Calculated properties

We ran DFT-PBE on tetragonal intermetallic TiWAl2 (P4/mmm) (on the lattice of TiCuAl2) and found that its average DOS within approximately ±0.2 eV of the Fermi level is 0.932 states/eV per atom. When AlWCN (P3m1) is calculated with DFT (LDA), the average DOS within approximately ±0.2 eV of the Fermi level is 0.240 states/eV per atom and the average band velocity magnitude at EF is 3.948 10⁵ m/s. We ran DFT-r2SCAN on bcc Ba (+2.4% uniaxial strain along [111]) and found that its average DOS within approximately ±0.2 eV of the Fermi level is 1.258 states/eV per atom, its average band velocity magnitude at EF is 3.795 10⁵ m/s, its unscreened plasma energy averaged over polarisation directions is 2.819 eV, its ħω_p,ab is 2.772 eV, its Drude plasma frequency for light polarized along c is 2.910 eV and its orientation-averaged ρλ product is 26.42 10⁻¹⁶ Ω m². As measured, Zr (P63/mmc) has a shear modulus of 36 GPa (polycrystal, 298 K, arc-melted sponge Zr, dynamic) and a Young's modulus of 95 GPa (298 K, commercial purity, typical value). When Zr (Fm-3m) is calculated with DFT-PBEsol, the average DOS within approximately ±0.2 eV of the Fermi level is 1.421 states/eV per atom, the average band velocity magnitude at EF is 5.105 10⁵ m/s, the isotropic shear modulus μ (Hill approximation) is 31.71 GPa, the Hill-averaged Young's modulus is 85.68 GPa, the elastic tensor component C11 is 117.8 GPa and the elastic tensor component C12 is 84.77 GPa. We ran DFT-r2SCAN on rhombohedral Sb (R-3m) (+2% biaxial strain in the (10-10) plane, other dimensions held) (remark: doubtful) and found that its average DOS within approximately ±0.2 eV of the Fermi level is 0.059 states/eV per atom and its unscreened plasma energy averaged over polarisation directions is 1.812 eV. We ran DFT-PBE on CrB-type NbB (-0.5% uniaxial strain along [010]) and found that its average DOS within approximately ±0.2 eV of the Fermi level is 0.233 states/eV per atom and its average band velocity magnitude at EF is 5.884 10⁵ m/s. When hexagonal intermetallic RuAl (P6_3/mmc) (on the lattice of AgAl) is calculated with DFT-r2SCAN, the average DOS within approximately ±0.2 eV of the Fermi level is 1.175 states/eV per atom and the average band velocity magnitude at EF is 3.212 10⁵ m/s. When NiAs-type SnCu (at 6 GPa) is calculated with DFT (LDA), the average DOS within approximately ±0.2 eV of the Fermi level is 0.279 states/eV per atom, the average band velocity magnitude at EF is 11.81 10⁵ m/s, the unscreened plasma energy averaged over polarisation directions is 8.457 eV, the ħω_p,ab is 8.795 eV, the Drude plasma frequency for light polarized along c is 7.736 eV and the orientation-averaged ρλ product is 8.872 10⁻¹⁶ Ω m². We ran DFT (LDA) on hexagonal intermetallic LaHg2 (P6/mmm) and found that its average DOS within approximately ±0.2 eV of the Fermi level is 0.660 states/eV per atom and its average band velocity magnitude at EF is 5.686 10⁵ m/s. Experiment gives unstrained Au (Fm-3m) a plasma energy of 9.06 eV (Drude fit to measured dielectric function), a plasma energy of 8.6 eV (Drude model) and a plasma energy of 9 eV (approximate, Drude plasma energy). When fcc Au (+2% biaxial strain in the (001) plane, other dimensions held) is calculated with PW91, the average DOS within approximately ±0.2 eV of the Fermi level is 0.300 states/eV per atom, the average band velocity magnitude at EF is 13.17 10⁵ m/s, the unscreened plasma energy averaged over polarisation directions is 8.547 eV, the ħω_p,ab is 8.544 eV, the Drude plasma frequency for light polarized along c is 8.551 eV and the orientation-averaged ρλ product is 8.933 10⁻¹⁶ Ω m². Experiment gives NiSi2 (Fm-3m) a plasma energy of 4.6 eV (Drude fit to optical constants). When cubic nickel silicide (NiSi2) (Fm-3m) is calculated with DFT-r2SCAN, the average DOS within approximately ±0.2 eV of the Fermi level is 0.272 states/eV per atom, the average band velocity magnitude at EF is 6.643 10⁵ m/s, the unscreened plasma energy averaged over polarisation directions is 5.321 eV and the orientation-averaged ρλ product is 13.93 10⁻¹⁶ Ω m². When cubic intermetallic PtRuAgAl (F-43m) is calculated with DFT-PBEsol, the average DOS within approximately ±0.2 eV of the Fermi level is 0.932 states/eV per atom, the average band velocity magnitude at EF is 3.330 10⁵ m/s, the isotropic shear modulus μ (Hill approximation) is 55.72 GPa, the Hill-averaged Young's modulus is 153.4 GPa, the isotropic Poisson ratio (VRH) is 0.376 and the longitudinal sound speed in the polycrystalline material is 4.785 km s⁻¹. We ran DFT-PBE on face-centered cubic Pt (+2.4% biaxial strain in the (001) plane, other dimensions held) and found that its average DOS within approximately ±0.2 eV of the Fermi level is 1.998 states/eV per atom, its average band velocity magnitude at EF is 3.862 10⁵ m/s, its ΔE vs. the undeformed cell is 28.94 meV atom⁻¹ and its mean in-plane stress σ∥ (positive = tensile) is 11.00 GPa. When hexagonal intermetallic SrAg5 (P6/mmm) is calculated with DFT-PBEsol, the average DOS within approximately ±0.2 eV of the Fermi level is 0.414 states/eV per atom, the unscreened plasma energy averaged over polarisation directions is 6.440 eV, the ħω_p,ab is 5.478 eV, the Drude plasma frequency for light polarized along c is 8.026 eV, the orientation-averaged ρλ product is 11.43 10⁻¹⁶ Ω m² and the ρλ perpendicular to the c-axis is 14.48 10⁻¹⁶ Ω m². When cubic intermetallic CaIr2 (Fd-3m) (on the lattice of SrIr2) is calculated with DFT (LDA), the average DOS within approximately ±0.2 eV of the Fermi level is 0.998 states/eV per atom. We ran DFT-PBEsol on AlB2-type YB2 (P6/mmm) and found that its average DOS within approximately ±0.2 eV of the Fermi level is 0.332 states/eV per atom, its average band velocity magnitude at EF is 5.992 10⁵ m/s, its unscreened plasma energy averaged over polarisation directions is 5.289 eV, its ħω_p,ab is 5.519 eV, its Drude plasma frequency for light polarized along c is 4.798 eV and its orientation-averaged ρλ product is 11.15 10⁻¹⁶ Ω m².